bcc Ta by optB86b-vdW → speed of sound for longitudinal waves 4.16 km/s, shear sound velocity 1.96 km/s, Debye temperature (Θ_D) 251 K [expt.: longitudinal speed of sound 4.113 km/s (298 K, quasi-isotropic), transverse speed of sound 2090 m/s (isotropic, derived from tabulated elastic moduli), Debye temperature 246 K]
Ca(OH)2 in P-3m1 by hybrid DFT (HSE06) → theoretical band-gap energy 5.89 eV
B4 Li2 O7 in I41cd by r²SCAN+rVV10 → cohesive energy (E_c) 6.34 eV/atom
C14 TiCr2 in P63/mmc by optB86b-vdW → lattice constant a 4.845 Å, c-axis length 7.770 Å [expt.: a = 4.932 Å (hexagonal)]
C15 CaAl2 in Fd-3m by r²SCAN+rVV10 → ΔE_f -0.37 eV/atom [expt.: formation enthalpy -100 kJ/mol]
wolframite InTaO4 by revPBE+D3 → bulk modulus B 171 GPa [expt.: bulk modulus 179 GPa (powder, X-ray diffraction under pressure)]
Al1 I3 in P21/c by LAK → mean atomic volume 43.5 Å³/atom [expt.: volume 41.17 Å³/atom (diffraction)]
M'-type YTaO4 by DFT (r2SCAN) → b-axis length 5.463 Å, c-axis length 5.304 Å, interaxial angle β 96.50 ° [expt.: a = 5.295, b = 5.46, c = 5.108 Å (M' monoclinic, 300 K, P2/a setting, powder XRD, on the paper's own axes)]